Calculated properties

PBEsol gives MgGe₂Sn₂O₅ (No. 8) (remark: doubtful: the cell's symmetry or starting geometry may have kept it from a lower structure) an average electron effective mass of 0.47 m_e.
r2SCAN gives AsO₂ (No. 141) a density ρ of 4.839 g/cm^3, a mean nearest-neighbor separation of 1.990 angstrom, a lattice parameter along the a axis of 3.876 angstrom, a length of lattice vector c of 9.770 angstrom and an average of the 6 shortest interatomic distances from the As site of 1.990 angstrom.
r2SCAN predicts that Cs2PbCl2At2 (I4/mmm) has a reciprocal of the direction-averaged inverse hole effective mass of 0.843 m_e, a Hill shear modulus of 6.00 GPa, a VRH Young's modulus of 15.80 GPa, a stiffness matrix element C11 of 36.59 GPa and a stiffness matrix element C12 of 8.96 GPa.
PET-OMAD-S (machine-learned potential) gives Na₂Mg₂AsP (No. 115) a formation energy of -0.52 eV atom⁻¹.
r2SCANh predicts that Pb2ZrTiN4 (P4mm) has a calculated minimum direct energy gap of 1.298 eV.
SOGGA gives Ta2NbW5 (Fmm2) a volume per atom of 16.2 Å³ per atom.
PBEsol predicts that Sc₂Te₂Se (No. 71) has a volume per atom of 26.7 Å³ per atom.
LDA predicts that a free-standing 2D crystal of InSbGeTe₄ (remark: doubtful) has a conduction band minimum below the vacuum level of 4.64 eV.
WC gives WRu2Zn (P4/mmm) (remark: without LO-TO splitting) an ω_max(Γ) of 221 cm^-1.
r2SCAN predicts that AlAsO₄ (No. 20) (biaxially strained by -1% in the (001) plane) has a volume per atom of 14.9 Å³ per atom. Experiment gives unstrained AlAsO4 (P3121) a volume of 13.66 Å³/atom (diffraction).
PBEsol gives Y2Au3Si (Pmm2) (+0.5% biaxial strain in the (100) plane) a calculated E_gap of 0.00 eV.
PET-OMAD-S (machine-learned potential) predicts that Ti₂VPtN (No. 123) has a Hill shear modulus of 88.52 GPa, a VRH Young's modulus of 233.1 GPa, a stiffness matrix element C11 of 349.1 GPa, a stiffness matrix element C12 of 129.2 GPa, a stiffness matrix element C13 of 138.6 GPa and a stiffness matrix element C33 of 402.1 GPa.
PBEsol gives Co₄Pt₅Cu (No. 123) (biaxially strained by +3% in the (001) plane) a density of electronic states g(E) within roughly 0.2 eV on either side of the Fermi level of 1.137 states/eV per atom, a DOS spin polarization near EF of -65.83 %, a highest spin moment of any atom of 1.934 μ_B, an orbital moment m_orb of the most strongly magnetic element of 0.083 μ_B, a strain energy of 21.58 meV/atom and a mean in-plane normal stress in the tension-positive convention of 8.113 GPa.
r2SCAN gives ZrSi₅Ge₆ (No. 21) an average electron effective mass of 0.42 m_e.
HISS predicts that TmNiGe (P63/mmc) (on the lattice of TmAuGe) has a net spin moment of 0.66 μB/atom.
RPA@PBEsol predicts that BaAu3Ni2 (P6/mmm) (remark: doubtful: it includes the strain energy of another functional's geometry) has a formation energy of -0.25 eV atom⁻¹.
r2SCAN+D3(BJ)-ATM gives C₈H₁₈N₂S₄ (No. 12) a reciprocal of the direction-averaged inverse hole effective mass of 2.740 m_e.
PET-OMat-S (machine-learned potential) predicts that Hf2Sn2SSe7 (P3m1) (remark: doubtful: it includes the strain energy of another functional's geometry) has a formation energy of -0.86 eV atom⁻¹.
r2SCAN gives Si₇Ge₂Sn₅ (No. 160) (-2.4% biaxial strain parallel to (101̄0), zero out-of-plane strain) a strain energy of 16.77 meV/atom and a mean in-plane normal stress in the tension-positive convention of -4.529 GPa.
N12 gives Hg₂Mg₅S₄Se₃ (No. 160) an average electron effective mass of 0.16 m_e.
HSE06 gives BeMg₂Zn₂SeTe₄ (No. 8) a calculated minimum direct energy gap of 2.274 eV.
MACE-MPA-0 (machine-learned potential) predicts that Y₂TiN₃ (No. 65) has a formation energy of -1.57 eV atom⁻¹.
LDA predicts that ordered Ta₀.₁Nb₀.₉ (No. 123) (biaxially strained by +1% in the (001) plane) (remark: doubtful: the k-mesh, or the interpolation on it, may be too coarse) has a density of electronic states g(E) within roughly 0.2 eV on either side of the Fermi level of 1.615 states/eV per atom.
EAM (force field) predicts that CoAu₆ (No. 166) (remark: without LO-TO splitting) has an ω_max(Γ) of 215 cm^-1.
PBEsol predicts that K₂PdO₂ (No. 36) has a reciprocal of the direction-averaged inverse hole effective mass of 2.418 m_e and a median of the energy distribution of optical transitions of 5.434 eV.
rVV10 gives C₈H₈OS₂ (No. 2) (biaxially strained by +1.5% in the (001) plane) a volume per atom of 10.5 Å³ per atom. Experimentally, unstrained C8H8OS2 (P-1) has a volume of 10.56 Å³/atom (123 K, diffraction).
PBEsol+SOC predicts that CsUAuS3 (Cmcm) has a density of electronic states g(E) within roughly 0.4 eV on either side of the Fermi level of 0.875 states/eV per atom, a highest spin moment of any atom of 1.651 μ_B and a largest orbital moment magnitude on any atom of 2.409 μ_B.
HSE06 gives In₆AsN₅ (No. 157) a volume per atom of 17.1 Å³ per atom.
LAK predicts that InSn₃ (No. 122) (remark: doubtful: the k-mesh, or the interpolation on it, may be too coarse) has a density of electronic states g(E) within roughly 0.2 eV on either side of the Fermi level of 0.386 states/eV per atom.
TM predicts that Cd6TiO8 (Fm-3m) has a volume per atom of 13.6 Å³ per atom.
MACE-MPA-0 (machine-learned potential) gives W₂CrMn (No. 225) (keeping the V₂CrMn lattice) a bulk elastic modulus of 502 GPa.
AM05 gives CsRbCdNiF₆ (No. 216) (antiferromagnetic order between adjacent (111) planes) a net spin moment of 0.00 μB/atom.